DFT results

the bismuth gallium oxide BiGaO3 (No. 161) was studied in HSE, where its calculated bandgap equals 4.30 eV.

the rubidium copper sulfide Rb2CuS2 (No. 71) was studied in r2SCANh, where its calculated bandgap equals 1.24 eV.

When YPO4 (I41/amd) is measured, the optical gap is 8.55 eV (powder, 7 K, exciton peak in VUV luminescence excitation spectrum). YPO4 (No. 189) was studied in DD-r2SCANH with spin-orbit coupling, where its calculated bandgap equals 7.22 eV.

Within r²SCAN, Mn2CuSbN (No. 123) is found to have a calculated bandgap of 0.00 eV.

Within r²SCAN, the lutetium iridium oxide LuIrO4 (No. 58) is found to have a calculated bandgap of 0.81 eV.

the scandium palladium antimonide Sc5Pd2Sb (No. 140) was studied in GGA-PBEsol, where its calculated bandgap equals 0.00 eV.

Li2BeCl4 (Pmn21) was studied in r2SCAN0, where its calculated bandgap equals 8.06 eV.

Within HSE, NiCoMnMo4B7N7SeS7Br3Cl3 (No. 143) is found to have a calculated bandgap of 1.51 eV.

the strontium zirconium silicide SrZrSi (No. 139) was studied in r²SCAN, where its calculated bandgap equals 0.00 eV.

SrCa2O3 (P-3m1) was studied in r²SCAN, where its calculated bandgap equals 3.95 eV.

K2CoO3 (Cmce) was studied in HSE, where its calculated bandgap equals 3.12 eV.

the barium copper tantalum telluride BaCuTaTe4 (No. 23) was studied in r²SCAN, where its calculated bandgap equals 1.13 eV.